DFT results

With HSE06+D3, we obtain for a sheet of NiO2 a calculated energy gap of 3.13 eV.

With HSE06+D3(BJ), we obtain for TiSnS4 (C2/m) a calculated energy gap of 0.54 eV.

With WC, we obtain for rutile GeO2 (P4_2/mnm) a calculated energy gap of 1.80 eV. As measured, GeO2 (P42/mnm) has a band gap of 4.68 eV (rutile, 10 K, optical absorption).

Calculations on Hf2C (P-3m1) with HSE06 yield a calculated energy gap of 0.00 eV.

With HSE06, we obtain for Mo6AlPt (Pm-3) (1 + 1 superlattice) a calculated energy gap of 0.00 eV.

Calculations on Hf2Zr2MnFe3 (P4/mmm) ((4,4) superlattice) with HISS (remark: doubtful: the cell isn't fully relaxed) yield a calculated energy gap of 0.00 eV.

Calculations on A15 V3Pt (Pm-3n) with HSE12 yield a calculated energy gap of 0.00 eV. As measured, it has a band gap of 0 eV (A15, a metal, no gap).

With HSE06, we obtain for BaCuBi (P6_3/mmc) a calculated energy gap of 0.25 eV.

Calculations on CuScS2 (I-42d) with TASK yield a calculated energy gap of 1.63 eV. In experiments on CuScS2 (P3m1), the band gap is 1.8 eV (optical absorption).

Calculations on ordered GeIn0.5Ga0.5BiSe (P3m1) ((2,2) superlattice) with rev-vdW-DF2 (remark: doubtful: the gap is so narrow that the bands may be crossed or inverted) yield a calculated energy gap of 0.05 eV.

Calculations on Ba3Ca3S5 (Cm) (1 + 1 superlattice) with PBEsol yield a calculated energy gap of 0.00 eV.

With PBEsol, we obtain for K4Ge4As2SbP (Cm) a calculated energy gap of 0.38 eV.

Calculations on InAsSSe2 (P3m1) with mBJ yield a calculated energy gap of 0.90 eV.

Calculations on AlInB4 (Pmmm) (1 + 1 superlattice) with r2SCAN yield a calculated energy gap of 0.00 eV.

Calculations on Ba3PtPd4Au4 (C2/m) ((1,1) superlattice) with PBEsol yield a calculated energy gap of 0.00 eV.

With HSE06, we obtain for ordered Zr0.5Ti0.5PtSi2 (C2/m) ((2,2) superlattice) a calculated energy gap of 0.00 eV.

Calculations on cubic BaZrO3 (Pm-3m) with PBEsol0 yield a calculated energy gap of 5.41 eV. As measured, it has a band gap of 5.3 eV (cubic perovskite).

With HSEsol, we obtain for SrCaPd2Ga (C2) (1 + 1 superlattice) a calculated energy gap of 0.00 eV.

With HSE06, we obtain for CuAl2-type Mo2B a calculated energy gap of 0.00 eV. Experimentally, it has a band gap of 0 eV (a metal, no gap).

Calculations on InAlSe3 (R3m) with rev-vdW-DF2 yield a calculated energy gap of 0.80 eV.

With TM, we obtain for ordered Zn0.5Cd0.5S0.25Se0.25Te0.5 (P-4) ((2,2) superlattice) a calculated energy gap of 1.13 eV.

Calculations on an ultrathin sheet of PbZnSe2 (parallel bilayer, Se-on-Se stacking) with rev-vdW-DF2 yield a calculated energy gap of 0.00 eV.

Calculations on RbBrCl2 (R-3m) with PBEsol yield a calculated energy gap of 2.24 eV.

Calculations on TaPt3 (P-6m2) with mBEEF yield a calculated energy gap of 0.00 eV.

With r2SCAN+SOC, we obtain for Pd3Cu2Sb (Cmmm) a calculated energy gap of 0.00 eV.

With HSE06, we obtain for YLuNb2O8 (C2) (1 + 1 superlattice) a calculated energy gap of 5.29 eV.

Calculations on TiW (Pm-3m) with PBEsol yield a calculated energy gap of 0.00 eV.

With HSE06, we obtain for Hf2AuAl (I4/mmm) a calculated energy gap of 0.00 eV.

With HSE06, we obtain for ordered ScIr2Sn0.5Ge0.5 (P4/mmm) ((1,1) superlattice) a calculated energy gap of 0.00 eV.

With HSE12s, we obtain for BaAg2Sb2 (I4/mmm) a calculated energy gap of 0.00 eV.

With OFR2, we obtain for ordered AgAl0.5Ga0.5O2 (P-6m2) ((2,2) superlattice) a calculated energy gap of 1.05 eV.

With BEEF-vdW, we obtain for VSiO2 (R-3m) a calculated energy gap of 0.00 eV.